{"formula": "Ba2LaTaO6", "sg": "R-3", "case": "neutral O vacancy, 30-atom cell", "xc": "HSE03", "calculated maximum bandgap in the neighbourhood of the Fermi energy [eV]": 3.345, "calculated ε(lowest unoccupied) − ε(highest occupied) [eV]": 0.815}
{"formula": "W3MoSe8", "sg": "Imm2", "xc": "DFT-r2SCAN", "calculated maximum bandgap in the neighbourhood of the Fermi energy [eV]": 1.047, "calculated ε(lowest unoccupied) − ε(highest occupied) [eV]": 1.047}
{"formula": "AsP", "case": "neutral phosphorus monovacancy (VP) (site 2 of 3) in a sheet, 36-atom cell", "xc": "DFT (LDA)", "calculated maximum bandgap in the neighbourhood of the Fermi energy [eV]": 0.462, "calculated ε(lowest unoccupied) − ε(highest occupied) [eV]": 0.000}
{"formula": "rhombohedral GaP", "sg": "R-3m", "experiment": "GaP (F-43m): band gap = 2.26 eV (approximate)", "xc": "HSE06@PBE", "calculated maximum bandgap in the neighbourhood of the Fermi energy [eV]": 1.375, "calculated ε(lowest unoccupied) − ε(highest occupied) [eV]": 1.375}
{"formula": "MgZn3O4", "sg": "I-42m", "case": "Ga substituting for Zn (site 2 of 2), 1 in 12", "experiment": "Mg0.25Zn0.75O (alloy, wurtzite, P63mc): band gap = 3.8 eV (film, 300 K, optical absorption)", "xc": "PBE+D3", "calculated maximum bandgap in the neighbourhood of the Fermi energy [eV]": 1.255, "calculated ε(lowest unoccupied) − ε(highest occupied) [eV]": 0.000}
{"formula": "B1 MgO", "case": "neutral oxygen interstitial (O_i), 54-atom cell", "experiment": "undoped MgO (Fm-3m): band gap = 7.8 eV (direct)", "xc": "PBE0", "calculated maximum bandgap in the neighbourhood of the Fermi energy [eV]": 7.091, "calculated ε(lowest unoccupied) − ε(highest occupied) [eV]": 7.091}
{"formula": "spinel Mg2SiO4", "case": "magnesium-site silver (AgMg), 1 in 16", "experiment": "undoped Mg2SiO4 (forsterite, Pnma): band gap = 7.8 eV", "xc": "r²SCANh", "calculated maximum bandgap in the neighbourhood of the Fermi energy [eV]": 4.235, "calculated ε(lowest unoccupied) − ε(highest occupied) [eV]": 0.000, "net spin magnetisation per cell [μ_B]": 1, "maximum site-projected spin moment [μ_B]": 0.411}
{"formula": "monoclinic NbSbO5", "sg": "Cc", "xc": "rSCAN", "calculated maximum bandgap in the neighbourhood of the Fermi energy [eV]": 2.506, "calculated ε(lowest unoccupied) − ε(highest occupied) [eV]": 2.506}